DFT results

| compound | space group | method | volume [Å³/atom] | lab value |
|---|---|---|---|---|
| Sr2CaWO6 | C2/m | r2SCAN meta-GGA | 13.9 | Sr2CaWO6 (P21/c): volume = 13.84 Å³/atom (293 K, diffraction) |